Calculated properties

crystal  symmetry  system  method  remark  calculated band gap [eV]  experiment
SnPbSi2O8  C2/m  -  B1WC  -  2.54  -
Hf2SiGeO8  C222  -  GW (G0W0 from PBEsol)  -  5.51  -
WSTe  R3m  at 1.5 gigapascals  HSE06+D3(BJ)  -  0.98  -
La4Sc4SeS  C2/m  -  HSE06  -  0.00  -
wurtzite AlP  P63mc  at 2 gigapascals  DD-RSH-CAM  -  2.73  AlP (F-43m) at ambient pressure: band gap = 2.5 eV
WMoS4  P-6m2  +4.5% biaxial strain in the (0001) plane, other dimensions held  vdW-DF3-opt2  -  0.22  unstrained WMoS4 (alloy, P63/mmc): band gap = 1.4 eV (photoluminescence at ambient conditions)
Mg5ZnO6  R32  (0001) plane strained biaxially by +0.5%  M06-SX  -  4.71  -
Sr2ZnSbAs  Cmc21  -  r2SCAN  -  0.46  -
CsAgPo  P4/nmm  -  M06-SX  -  0.86  -
Sc2YAl2N5  R3m  -  HISS  -  1.72  -
Au4TeSe  P4mm  -  M06-SX  -  0.40  -
CdZn4Se4Te  R3m  -  HSE06  -  0.66  -
YAuZnAl2  I4mm  -  SCAN  -  0.00  -
La6N4SeS  C2/m  -  HSE06  -  0.00  -
NbVAl2  I4/mmm  -  r2SCAN  -  0.00  -
MgHfZnGa  Pmmm  +1.5% biaxial strain in the (010) plane  HSE06  -  0.00  -
W2VSi6  C222  -  OFR2  -  0.00  -
BaAgZn2Ga  Imm2  at 2 gigapascals  HSEsol+SOC  -  0.00  -
SrZrAs2O8  C2/m  at 4 gigapascals  revPBE0  -  6.36  -
Al3Bi2SbO6  C2/m  -  HISS  -  0.00  -
Li2ZnAsS4  I-42m  -  r2SCAN  -  0.00  -
TiNiAg  I4mm  -  HSE06  -  0.00  -
Cd2Hg2SeTe3  R3m  -  r2SCAN+D3(BJ)-ATM+SOC  -  0.00  -
ordered Sc0.5Ga0.5N  C2/m  at the lattice parameters of ScInN2  DD-RSH-CAM  -  1.99  -
ZnCdSi2As4  I-4  -  DD-PBE0  -  1.34  -
HfGaAl  Imma  -  r2SCAN+SOC  -  0.00  -
InAl3As2Sb2  R3m  -  HSE06  -  1.11  -
β-GaS  P63/mmc  +1% uniaxial strain along [11-20]  rSCAN  -  1.84  unstrained GaS (P63/mmc): band gap = 2.53 eV
Ni4MnGe3  Im-3m  -  PBEsol+DMFT  not the ground state  0.00  -
rhombohedral perovskite BiAlO3  -  under +6.75% shear between [1-100] and [11-20]  DD-RSH-CAM  -  4.34  -
TiSi3C4  P3m1  at 2.5 gigapascals  HSE06  -  1.73  -
Ba5P4  Cmce  -1.5% biaxial strain in the (001) plane  DD-r2SCANH  -  1.74  -